Within PBEsol, ordered Al0.5Ga0.5P0.75As0.25 (#6) is found to have a formation energy of -0.45 eV per atom.
Within PBEsol, LaBiIn2O6 (P-3m1) (-1.6% biaxial strain in the (0001) plane) is found to have a strain normal to the (0001) plane of 1.996 %.
Within PET-OMat-S (machine-learned potential), AuAg2Sn (#156) is found to have a formation energy of 0.03 eV per atom.
La3MnAl2O9 (#123) was studied in PBEsol, where its magnetic moment equals 0.25 μB per atom.
Within r2SCAN, ZrTaWN3 (#156) (at 20 GPa) is found to have a change in volume of -5.337 %.
ZrSn3S6Te2 (#8) was studied in PET-OMAD-S (machine-learned potential), where its volume equals 25.5 Å³ per atom.
CsCl-type TlBr was studied in optB86b-vdW, where its calculated band gap equals 1.82 eV. In experiments on it, the band gap is 2.68 eV (CsCl type, indirect).
Al2PBi (#166) was studied in revPBE+D3(BJ), where its formation energy equals -0.10 eV per atom.
TbNiSn3 (#221) was studied in PBE, where its formation energy equals -0.23 eV per atom.
SrSc2SnO6 (#155) was studied in PBEsol, where its electron effective mass equals 0.39 electron masses.
Within PBE+D3(BJ), AlBSb2 (#38) is found to have a volume of 21.7 Å³ per atom.
Within GFN1-xTB (tight binding), ordered Sn0.2Si0.8C (#156) (+3% uniaxial strain along [1-100]) is found to have a hole mass (harmonic mean over directions) of 1.064 m_e, an energy relative to the unstrained cell of 10.98 meV/atom and a uniaxial stress, positive in tension of 10.01 GPa.
Within r2SCAN, ordered Ta0.5Nb0.5As0.5P0.5 (#44) is found to have a longest distance from Nb to its first shell of neighbours of 2.618 Å.
L12 Ni3Fe (Pm-3m) was studied in PBEsol, where its density of states within about 0.2 eV of the Fermi level equals 0.758 states/eV per atom, its spin polarisation near the Fermi level equals -58.88 %, its shear modulus (Hill average) equals 106.8 GPa, its Young's modulus (Hill average) equals 276.3 GPa, its elastic constant C11 equals 312.7 GPa and its elastic constant C12 equals 177.1 GPa. Experimentally, it has a C11 of 250.8 GPa (rectangular parallelepiped resonance) and a C12 of 148 GPa (298 K).
L10 CuNi was studied in PBEsol (remark: without LO-TO splitting), where its highest zone-center phonon equals 289 cm⁻¹.
Within r2SCAN, SrAl2HfO6 (#121) is found to have a calculated smallest direct gap of 3.716 eV.